{"compound": "SnGeSi4", "space_group": "I-4m2, no. 119", "system": "sheared by +3.6% between the [110] and [001] axes", "method": "DFT-r2SCAN", "remark": "doubtful: the differences between the cells may be largely numerical noise or rounding", "κ_lat ⊥ c at 300 K [W m⁻¹ K⁻¹]": 46.73}
{"compound": "Mg4CdZnO6", "space_group": "P-3m1, no. 164", "system": "-0.8% [0001] uniaxial strain", "method": "DFT-r2SCAN", "κ_lat ⊥ c at 300 K [W m⁻¹ K⁻¹]": 11.95}
{"compound": "Ag2GaBSe4", "space_group": "I-4, no. 82", "method": "DFT-r2SCAN", "remark": "doubtful", "κ_lat ⊥ c at 300 K [W m⁻¹ K⁻¹]": 0.861}
{"compound": "TiSnO4", "space_group": "I-4m2, no. 119", "method": "DFT-PBEsol", "κ_lat ⊥ c at 300 K [W m⁻¹ K⁻¹]": 11.78, "lattice thermal conductivity parallel to c (300 K) [W m⁻¹ K⁻¹]": 4.655}
{"compound": "KZnP", "space_group": "P4/nmm, no. 129", "method": "DFT-PBEsol", "remark": "doubtful: two programs disagree under PBEsol", "κ_lat ⊥ c at 300 K [W m⁻¹ K⁻¹]": 5.360, "lattice thermal conductivity parallel to c (300 K) [W m⁻¹ K⁻¹]": 1.536}
{"compound": "ordered Cd0.5Hg0.5Se", "space_group": "P3m1, no. 156", "system": "(3,3) superlattice", "method": "DFT-r2SCAN", "κ_lat ⊥ c at 300 K [W m⁻¹ K⁻¹]": 0.985}
{"compound": "anatase TiO2", "method": "DFT-r2SCAN", "remark": "doubtful: two programs disagree under PBEsol", "κ_lat ⊥ c at 300 K [W m⁻¹ K⁻¹]": 13.84, "lattice thermal conductivity parallel to c (300 K) [W m⁻¹ K⁻¹]": 7.371, "experiment": "TiO2 (I41/amd): thermal conductivity 13.9 W/(m K) (film, 345 nm, in the basal plane, 295 K, beam-offset time-domain thermoreflectance), thermal conductivity 4.3 W/(m K) (film, 345 nm, along c, 295 K, time-domain thermoreflectance)"}
{"compound": "AgCuHgSnSe4", "space_group": "I-4, no. 82", "method": "DFT-PBEsol", "remark": "doubtful", "κ_lat ⊥ c at 300 K [W m⁻¹ K⁻¹]": 1.318}
{"compound": "ferroelectric LiTaO3", "space_group": "R3c, no. 161", "system": "P = 15 GPa", "method": "DFT-r2SCAN", "remark": "doubtful", "κ_lat ⊥ c at 300 K [W m⁻¹ K⁻¹]": 11.00, "experiment": "LiTaO3 (R3c) at ambient pressure: thermal conductivity 4.2 W/(m K) (single crystal)"}
{"compound": "Ge3Sn4", "space_group": "R3m, no. 160", "method": "DFT-PBEsol", "remark": "doubtful; metallic, and in good metals electrons carry most of the heat; the lattice part leaves out scattering by electrons, so may be too high", "κ_lat ⊥ c at 300 K [W m⁻¹ K⁻¹]": 8.688, "isotropic average of the lattice thermal conductivity tensor at 300 K in the absence of isotopic disorder [W m⁻¹ K⁻¹]": 8.031}
{"compound": "CdCN2", "space_group": "R-3m, no. 166", "method": "DFT-PBEsol", "remark": "doubtful", "κ_lat ⊥ c at 300 K [W m⁻¹ K⁻¹]": 5.590, "lattice thermal conductivity parallel to c (300 K) [W m⁻¹ K⁻¹]": 7.764}
{"compound": "InGa2Bi3", "space_group": "I-4m2, no. 119", "method": "DFT-r2SCAN", "remark": "doubtful; metallic, and in good metals electrons carry most of the heat; the lattice part leaves out scattering by electrons, so may be too high", "κ_lat ⊥ c at 300 K [W m⁻¹ K⁻¹]": 7.283}
{"compound": "AgCuIn2S4", "space_group": "I-4, no. 82", "method": "DFT-PBEsol", "remark": "doubtful", "κ_lat ⊥ c at 300 K [W m⁻¹ K⁻¹]": 3.888}
{"compound": "HfZrN2O", "space_group": "I4mm, no. 107", "method": "DFT-r2SCAN", "remark": "doubtful", "κ_lat ⊥ c at 300 K [W m⁻¹ K⁻¹]": 28.61, "lattice thermal conductivity parallel to c (300 K) [W m⁻¹ K⁻¹]": 13.24}
{"compound": "Cu2GaAlS4", "space_group": "I-42m, no. 121", "method": "DFT-PBEsol", "remark": "doubtful: two programs disagree under PBEsol", "κ_lat ⊥ c at 300 K [W m⁻¹ K⁻¹]": 10.61}
{"compound": "In2BP3", "space_group": "I-4m2", "method": "DFT-PBEsol", "remark": "doubtful", "κ_lat ⊥ c at 300 K [W m⁻¹ K⁻¹]": 13.11}
{"compound": "ordered CdSe0.5S0.5", "space_group": "P-4m2, no. 115", "system": "(1,1) superlattice", "method": "DFT-r2SCAN", "κ_lat ⊥ c at 300 K [W m⁻¹ K⁻¹]": 9.395, "lattice thermal conductivity parallel to c (300 K) [W m⁻¹ K⁻¹]": 9.267}